Simulation summary

With PBEsol, we obtain for orthorhombic C3 Si2 Ta1(010) surface in #36 (8.5-Å-thick slab) a density of states within about 0.2 eV of the Fermi level of 0.430 states/eV per atom.

Calculations on Ga substituting for Al in LaNiAl in P21/c (1 in 8) with HSE06 yield a substitution energy of -0.18 eV.

Calculations on a neutral missing Bi atom in orthorhombic As1 Bi1 Sr1 in #63 (cell size N_atoms = 30) with HSE06 (remark: doubtful: the cells may differ in a second way, such as a distortion that only some of them made, so their differences needn't come from the stated change) yield a density of states within about 0.4 eV of the Fermi level of 0.319 states/eV per atom.

With HSE06, we obtain for a neutral missing Mg atom (next to 3 Hf, 3 Mg and 8 Pt) in trigonal Hf1 Mg2 Pt3 in #164 (cell size N_atoms = 36) a density of states within about 0.4 eV of the Fermi level of 0.377 states/eV per atom.

With HSE06, we obtain for hexagonal C2 Hf4 In1 Zn1(112̄0) surface in #187 (4.9-Å-thick slab) a computed band gap of 0.00 eV.

Calculations on In2S3 in R-3c with HSE06 yield a lattice constant a of 6.587 Å, a lattice constant c of 17.67 Å, a density of 4.890 g/cm³, a mean distance to the nearest neighbour of 2.561 Å and a shortest distance between two atoms of 2.561 Å. In the lab, it shows a = 6.561, c = 17.57 Å (diffraction). In the lab, In2S3 (β, I41/amd) shows a density of 4.613 g/cm³ (single crystal).

Calculations on a neutral missing O atom in trigonal Al1 O6 Ru1 Sr1 in #149 (cell size N_atoms = 27) with HSE06 yield a computed widest gap near the Fermi level of 0.599 eV, a computed gap between filled and empty levels of 0.599 eV, a net spin moment of the cell of 5 μB and a largest spin moment on one atom of 1.145 μB.

With PBEsol, we obtain for a neutral O vacancy (4-fold site) in Li2BaMnV2O8 in P-3 (42-atom cell) a net spin moment of the cell of 15 μB and a largest spin moment on one atom of 4.043 μB.

With PET-OMat-S (machine-learned potential), we obtain for tetragonal Cl5 Cs2 Ni1(100) surface in #107 (10.8-Å-thick slab) a surface energy of 0.10 J/m2.

Calculations on hexagonal Al3 Nb2 Rh1(101̄0) surface in #194 (13.5-Å-thick slab) with HSE06 yield a computed band gap of 0.00 eV.

With HSE06, we obtain for a neutral missing F atom (site 1 of 3) in monoclinic Cr1 F5 Sr1 in #15 (cell size N_atoms = 28) a computed gap between filled and empty levels of 1.359 eV, a net spin moment of the cell of 13 μB and a largest spin moment on one atom of 2.797 μB.

With r2SCAN, we obtain for orthorhombic silver thioarsenate(100) surface in #31 (11.6-Å-thick slab) an electron affinity of 4.49 eV.

With HSE06+D3, we obtain for an atomically thin sheet of monoclinic F2 I2 O6 Sn1 in #4 (2L) (remark: doubtful) an ionization energy of 8.03 eV.

With HSE06, we obtain for triclinic Cs2 Ge2 Hg3 S8 in #2 an energy of formation of -0.64 eV/atom.

With MS-B86bl, we obtain for Au incorporated on the Mo sublattice in D019 MoCo₃ in #194 (on 1 of 6 sublattice sites) (remark: doubtful: it includes the strain energy of another functional's geometry) a substitution energy of 1.66 eV.

Calculations on tetragonal In3 N1 Sb2(100) surface in #119 (6.3-Å-thick slab) with HSE06 yield a computed smallest direct gap of 0.371 eV.